| Crystal | Space group | Case | Functional | Remark | Result | observed |
|---|---|---|---|---|---|---|
| Sc2S2BrI | - | neutral vacancy on the Sc sublattice (next to 2 I and 4 S) in a sheet, periodic cell with 36 atoms | HISS | - | calculated largest E_g near the Fermi energy 2.000 eV; total spin magnetic moment of the cell 1 Bohr magnetons; largest on-site spin moment 0.481 Bohr magnetons | - |
| Y4Ba3O9 | R3 | Y-site La (site 2 of 4), 1 out of 8 | GW (G0W0@r2SCAN) | - | calculated largest E_g near the Fermi energy 4.704 eV; calculated energy gap between occupied and unoccupied states 4.704 eV | undoped Y4Ba3O9 (R3): band gap 5.59 eV (powder, diffuse reflectance) |
| VZn2AcN4 | I-42m | neutral vanadium on the Ac site, periodic cell with 32 atoms | DFT (PBEsol) | doubtful | calculated largest E_g near the Fermi energy 0.617 eV | - |
| Al2ScN3 | Cm | - | hybrid DFT (HSE06) | - | calculated largest E_g near the Fermi energy 4.865 eV; calculated energy gap between occupied and unoccupied states 4.865 eV | - |
| delafossite InAgO2 | - | In-site Sc, 1 out of 7 | hybrid DFT (HSE06) | - | calculated largest E_g near the Fermi energy 1.942 eV; calculated energy gap between occupied and unoccupied states 1.942 eV | undoped InAgO2 (α, delafossite, R-3m): band gap 1.92 eV |
| RhInNa2O4 | P2/m | In-site Cd, 1 out of 4 | hybrid DFT (HSE06) | - | calculated largest E_g near the Fermi energy 2.240 eV; total spin magnetic moment of the cell 1 Bohr magnetons; largest on-site spin moment 0.155 Bohr magnetons | - |
| tetragonal perovskite HfSrO3 | - | Hf-site Co, 1 out of 6 | hybrid DFT (HSE06) | doubtful | calculated largest E_g near the Fermi energy 2.085 eV | undoped HfSrO3 (cubic perovskite, Pm-3m): band gap 6.1 eV |
| NiBaO2 | Cmcm | - | WC | - | calculated largest E_g near the Fermi energy 0.331 eV; calculated energy gap between occupied and unoccupied states 0.331 eV | - |